Computed values

According to rVV10, XeC2O4F2 (space group C2/m) has a mean distance from the C site to its 2 nearest neighbours of 1.173 Å. At the DFT (PBEsol) level, NiAuSn4 (space group P4/mmm) shows a reflectance at 589 nm of 67.03 %, a refractive index at 589 nm of 2.375, an extinction coefficient at 589 nm of 4.174, a refractive index at 193 nm of 0.775 and an extinction coefficient at 193 nm of 2.197. At the PBEsol+D3(BJ) level, Lu2CCl2 (space group R-3m) (at 2 GPa) shows a computed smallest direct gap of 0.912 eV. At the rVV10 level, C8H6S2 (space group P21/c) shows a computed band gap of 2.38 eV. According to DFT (PBEsol), PdF2-type NiF2 (space group Pa-3) (spins parallel) has a net magnetic moment of 0.67 μB per atom. According to MACE-MPA-0 (machine-learned potential), Li3SbO4 (space group P-43n) (remark: without LO-TO splitting) has a highest zone-center phonon frequency of 743 cm⁻¹. At the DFT (PBEsol) level, HfZrB (space group P2/m) (+1.6% biaxial strain in the (001) plane) shows a density of states within about 0.4 eV of the Fermi level of 0.615 states/eV per atom, an energy relative to the unstrained cell of 7.604 meV/atom and a mean in-plane stress, positive in tension of 4.819 GPa. At the DFT (r2SCAN) level, silver zinc fluoride (Ag3Zn2F7) (space group I4/mmm) (at 16 GPa) shows a computed smallest direct gap of 2.056 eV. At the hybrid DFT (HSE06) level, HgMg2Zn2SeTe4 (space group Cm) (+2% biaxial strain in the (010) plane) shows a computed band gap of 0.96 eV. According to OFR2, the Ta-Nb-Ti compound Ta2Nb3Ti2 (space group R-3m) has a volume of 17.4 Å³ per atom. According to DFT (PBEsol), the Hf-Ti-Pd compound HfTiPd4 (space group P4/mmm) has a volume of 15.7 Å³ per atom. At the EAM (force field) level, TaPt2Ni (space group Pmmn) (remark: without LO-TO splitting) shows a highest zone-center phonon frequency of 221 cm⁻¹. According to LDA (VWN), the Fe-Pt-Ni compound FePt2Ni (space group P4/mmm) (biaxially strained by +0.75% in the (001) plane) has a net magnetic moment of 1.15 μB per atom. At the DFT (PBEsol) level, Sc2OS2 (space group P4/nmm) (biaxially strained by +1.2% in the (001) plane) shows a volume of 17.0 Å³ per atom. According to DFT (PBEsol), the Co-Pt compound CoPt2 (space group I4/mmm) (biaxially strained by +1% in the (001) plane) has a strain normal to the (001) plane of -1.099 %. At the HSE06+BSE level, Zn5CuSiO8 (space group Immm) shows a binding energy of the lowest direct exciton of 2.461 eV. According to hybrid DFT (HSE06), the Co-Pt-Cu compound Co2Pt2Cu3 (space group C2/m) (biaxially strained by +1.5% in the (001) plane) has a net magnetic moment of 0.70 μB per atom. At the PBEsol+D3(BJ) level, Sn3SSe3Te2 (space group P3m1) (P3m1 order with 25% unlike pairs) shows a density of states within about 0.4 eV of the Fermi level of 0.276 states/eV per atom. At the DFT (PBEsol) level, cesium indium hydride (Cs2InH5) (space group P4/mmm) shows a static dielectric constant of 14.4. According to DFT (r2SCAN), Bi2AsSeCl (space group I-4m2) has a lattice constant a of 4.598 Å, a lattice constant c of 13.22 Å, a density of 7.218 g/cm³, a mean distance to the nearest neighbour of 3.001 Å, a shortest distance from Se to its first shell of neighbours of 3.639 Å and a longest distance from Se to its first shell of neighbours of 4.025 Å. At the rev-vdW-DF2 level, AgTlBr2Cl2 (space group Cm) shows a mean electron effective mass of 0.41 electron masses. At the DFT-LDA level, Ba2ZrTiN4 (space group P4mm) shows a computed smallest direct gap of 0.749 eV. According to DFT (r2SCAN), FeCo4In5 (space group P4/mmm) has a density of states within about 0.2 eV of the Fermi level of 0.580 states/eV per atom, a spin polarisation near the Fermi level of -32.88 % and a largest spin moment on one atom of 2.730 μB. According to HSE06+D3(BJ), C18H10F3NO6S4 (space group P-1) (at 3 GPa) (remark: doubtful: the cell isn't fully relaxed; without LO-TO splitting) has a highest zone-center phonon frequency of 3273 cm⁻¹. According to r2SCAN+D3(BJ), silver rhenium oxide (AgReO4) (space group I41cd) (remark: doubtful) has a mean electron effective mass of 4.19 electron masses. According to PET-OMat-S (machine-learned potential), ScRh (space group P4/mmm) has a bulk modulus of 135 GPa. According to DFT (PBEsol), the Cu-Mg compound Cu3Mg (space group Pm-3m) (constrained to the Cu3Ag lattice) has a Poisson's ratio (Hill average) of 0.322, a longitudinal speed of sound in a polycrystal of 5.061 km/s, a transverse speed of sound in a polycrystal of 2.595 km/s and an elastic Debye temperature of 369.8 K. According to HSE06+D3(BJ), Se (space group Cmme) (at 6 GPa) has a volume of 19.6 Å³ per atom. Experimentally, Se (P21/c) at ambient pressure has a volume of 29.81 Å³/atom (299 K, diffraction). At the DFT (PBEsol) level, the Mn-Fe-Al compound MnFe4Al3 (space group P4/mmm) (uniaxial [001] strain of -2%) (remark: doubtful: the run may have ended in a false, metastable or unconverged electronic or spin state) shows a density of states within about 0.2 eV of the Fermi level of 1.163 states/eV per atom, a spin polarisation near the Fermi level of 17.94 %, a magnetocrystalline anisotropy (positive for an easy axis) of 0.005 meV/atom, a magnetocrystalline anisotropy per volume (positive for an easy axis) of 0.073 MJ/m³ and an orbital moment of the most magnetic element of 0.015 μB. According to evGW@r2SCAN, MgCd2Zn3S6 (space group P3m1) (+2% biaxial strain in the (11-20) plane) has a computed band gap of 2.85 eV. At the r2SCAN+D3(BJ) level, SbAlCl6 (space group C2/m) (biaxially strained by -0.5% in the (010) plane) shows an energy relative to the unstrained cell of 0.169 meV/atom and a mean in-plane stress, positive in tension of -0.065 GPa. According to DFT (r2SCAN), cadmium zinc selenide (Cd4ZnSe5) (space group I-4) (biaxially strained by -2.4% in the (001) plane) has a volume of 27.1 Å³ per atom.